Simulation summary

| Crystal | Theory | Shear modulus of a randomly oriented polycrystal [GPa] | Effective isotropic Young modulus Y [GPa] | Isotropic Poisson's ratio | Elastic stiffness c11 [GPa] | Elastic stiffness c12 [GPa] | Elastic stiffness c13 [GPa] | observed |
|---|---|---|---|---|---|---|---|---|
| B1 hafnium nitride | BEEF-vdW | 150 | 380 | 0.264 | 581 | 112 | 112 | shear modulus 141 GPa (isotropic average), Young's modulus 411 GPa (rock salt), Poisson's ratio 0.25 (cubic), C11 679 GPa (295 K, neutron scattering), C12 119 GPa (rock salt) |
| monazite lanthanum phosphate | r2SCAN+rVV10 | 56.0 | 146 | 0.301 | 262 | 75.8 | 72.4 | shear modulus 52 GPa (monazite), Young's modulus 133 GPa (polycrystal), Poisson's ratio 0.28 (monazite) |